Computed values

| Crystal | Space group | Case | Theory | Remark | Result | observed |
|---|---|---|---|---|---|---|
| BiIn2SbTe6 | R3m | - | SevenNet-0+D3(BJ) (machine-learned potential) | - | bulk modulus 41 GPa | - |
| rhombohedral ordered InP0.5As0.5 | R-3m | - | PBEsol | - | density of states within about 0.2 eV of the Fermi level 0.530 states/eV per atom; mean Fermi velocity 7.142 10⁵ m/s; shear modulus (Hill average) 32.19 GPa; Young's modulus (Hill average) 84.84 GPa; elastic constant C11 119.1 GPa; elastic constant C12 51.38 GPa | - |
| rhombohedral BiFeO3 | R3c | -1.5% biaxial strain parallel to (0001) | PBEsol | - | volume 12 Å³ per atom | unstrained BiFeO3 (R3c): volume 12.36 Å³/atom (296 K, diffraction) |
| trigonal WSSe | P3m1 | same cell size and shape as GeSSe | rev-vdW-DF2 | - | bulk modulus 25 GPa | - |
| trigonal In2Ga2Se3Te | P3m1 | +2.25% [1-100]/[0001] shear strain | rev-vdW-DF2 | - | calculated band gap 0.0 eV | - |
| K2TaNbO6 | R3m | -2.25% biaxial strain in the (0001) plane | r²SCAN | doubtful | hole mass (harmonic mean over directions) 1.427 m_e | - |
| hexagonal TiCoSi | P-62m | -3.6% biaxial strain parallel to (11-20) | PBEsol | - | calculated band gap 0.0 eV | - |
| Sr2ZrTiO6 | Pmm2 | at 8 GPa | r²SCAN | - | electron effective mass 1.13 electron masses | - |
| triclinic InGaAl2Sb4 | P1 | Cm-type order, 54% pairs of dissimilar atoms | LAK | doubtful: it includes the strain energy of another functional's geometry | energy relative to the Cm order with 46% unlike pairs 0.135 meV/atom | - |
| Ag | R-3m | at 4 GPa | optB88-vdW | - | density of states within about 0.2 eV of the Fermi level 0.278 states/eV per atom; mean Fermi velocity 13.29 10⁵ m/s | - |
| orthorhombic FeCoNi2 | Pmma | - | MACE-MPA-0 (machine-learned potential) | - | lowest optical phonon at the zone centre (negative if imaginary) 129.2 cm⁻¹ | - |
| tetragonal NbP | I4_1md | -2% [001] uniaxial strain | PBEsol | - | lattice constant a 3.337 Å; lattice constant c 11.06 Å; density 6.684 g/cm³; mean distance to the nearest neighbour 2.506 Å; shortest distance from Nb to its first shell of neighbours 2.506 Å; longest distance from Nb to its first shell of neighbours 2.523 Å | unstrained NbP (tetragonal, I41md): density 6.5 g/cm³ (298 K); unstrained NbP (β, I41md): a = 3.34, c = 11.408 Å |